Calculated properties

| Compound | Symmetry | measured | Theory | Result |
|---|---|---|---|---|
| NbCo3 | Fmmm | NbCo3 (C15, Fd-3m): saturation moment per atom = 0.128 μB | r2SCAN+rVV10 | net spin moment 0.74 μ_B/atom |
| MgSe | R3m | MgSe (phase not stated): density = 4.268 g/cm³ | r2SCAN | a-axis lattice constant 4.216 Å; lattice parameter c 30.75 Å; density 3.261 g/cm3; average nearest-neighbor distance ⟨d<sub>NN</sub>⟩ 2.574 Å; minimum distance from Se to its nearest neighbors 2.572 Å; largest Se–ligand distance in the first coordination shell 2.582 Å |
| RuCu4 | R-3m | - | r2SCAN+rVV10 | electronic DOS in a window of about ±0.2 eV centered on the Fermi energy 0.646 states/eV per atom |
| Li<sub>3</sub>Sb | Fm-3m | Li3Sb (Fm-3m): smallest direct gap = 3.1 eV (film, optical) | PBE0 | computed E<sub>g</sub> (direct) 3.642 eV |